Within PBEsol, L21 Ni2HfAl is found to have a spin moment of Ni of 0.00 μB.
L21 Ni2MnGa was studied in LDA, where its spin moment of Ni equals 0.35 μB and its spin moment of Mn equals 3.01 μB. Experiment gives it an ordered moment of 0.24 μB (L2_1, for Ni, extrapolated to 0 K by fit, polarised neutron scattering) and an ordered moment of 2.74 μB (L2_1, for Mn, extrapolated to 0 K, polarised neutron scattering).
Within OFR2, heazlewoodite (trinickel disulfide) is found to have a spin moment of Ni of 0.00 μB.
monoclinic TaNi3 was studied in OFR2, where its spin moment of Ni equals 0.00 μB.
Within LDA, CdCl2-type NiCl2 (R-3m) is found to have a spin moment of Ni of 1.36 μB. In the lab, it shows an ordered moment of 2.11 μB (for Ni).
NiSO4 (Cmcm) was studied in optB88-vdW, where its spin moment of Ni equals 1.58 μB. Experimentally, it has an ordered moment of 2.1 μB (orthorhombic, for Ni, 4.2 K).
Within r2SCANh, olivine lithium nickel phosphate is found to have a spin moment of Ni of 1.72 μB. Experiment gives LiNiPO4 (Pnma) an ordered moment of 2.2 μB (olivine, for Ni).
Within PBE+U, Ni3P (trinickel phosphide) (I-4) is found to have a spin moment of Ni of 0.96 μB.